Computed values

Calculations on SiZrO4 (space group Cmmm) with SevenNet-l3i5 (machine-learned potential) (remark: without LO-TO splitting) yield a highest Γ-point phonon frequency of 791 cm^-1. In the lab, SiZrO4 (zircon, tetragonal, I41/amd) shows a highest zone-centre phonon of 1008 cm⁻¹ (Raman spectroscopy). Calculations on Mg4ZnO5 (space group R-3m) (-3% biaxial strain in the (10-10) plane) with SevenNet-l3i5+D3(BJ) (machine-learned potential) yield an average volume per atom of 9.0 Å³/atom. With PBEsol, we obtain for carbon dioxide (space group P4_2/mnm) (remark: doubtful: it includes the strain energy of another functional's geometry) an energy per atom referenced to the P41212 structure of 987.3 meV atom⁻¹. With GW (G0W0@PBE), we obtain for HInO2 (space group Pmn2_1) a computed smallest direct gap of 3.000 eV. Experimentally, it has an optical gap of 3.7 eV (at an unstated temperature, by diffuse reflectance, on a powder). With PBE, we obtain for HfTi3O8 (space group Cmmm) an average volume per atom of 11.2 Å³/atom. Calculations on MnFe2Pt2Co7 (space group Pmm2) with PET-OMat-S (machine-learned potential) yield a bulk modulus B of 152 GPa. Calculations on La2RuAlO6 (space group P4/mmm) with rSCAN (remark: doubtful) yield a largest single-site spin moment (m_max) of 0.759 Bohr magnetons. With r2SCAN, we obtain for a 2D form of VSn2S6 a magnetic moment of 0.11 μ_B/atom. Calculations on Ba2PbGeF12 (space group C2/m) (-4.5% uniaxial strain along [010]) with PBEsol (remark: doubtful) yield a hole effective mass (harmonic mean over directions) of 3.485 m₀. Calculations on HfWO5 (space group Pmm2) (+1% biaxial strain in the (001) plane) with HSE06@PBE yield a computed band-gap energy of 1.55 eV. Calculations on H12CuSiN2O6 (space group P-1) with SevenNet-0+D3(BJ) (machine-learned potential) yield an average volume per atom of 6.6 Å³/atom. Calculations on SiO2 (space group Cc) (at 4 GPa) with PBEsol (remark: doubtful) yield a hole effective mass (harmonic mean over directions) of 2.916 m₀. With PET-OMAD-S (machine-learned potential), we obtain for NbMoSi4 (space group Cmme) a modulus of rigidity (Hill average) of 130.1 GPa, a polycrystalline Young's modulus (Hill) of 313.9 GPa, a Voigt-Reuss-Hill Poisson ratio ν_VRH of 0.206, a longitudinal wave speed cL in a polycrystal of 7.639 km s⁻¹, a transverse acoustic velocity vT in polycrystalline form of 4.648 km s⁻¹ and a θD^el of 636.7 K. Calculations on Pt2GeSi (space group Pmn2_1) ((010) biaxial strain, ε = -1.5%) with PET-MAD-S 1.6 (machine-learned potential) yield an average volume per atom of 15.6 Å³/atom. With r2SCAN, we obtain for CuSn3 (space group P6_3/mmc) (remark: doubtful: it includes the strain energy of another functional's geometry) a formation energy per atom of 0.29 eV per atom. With PBE+D3(BJ), we obtain for AlB3N4 (space group P-6m2) an average volume per atom of 10.2 Å³/atom.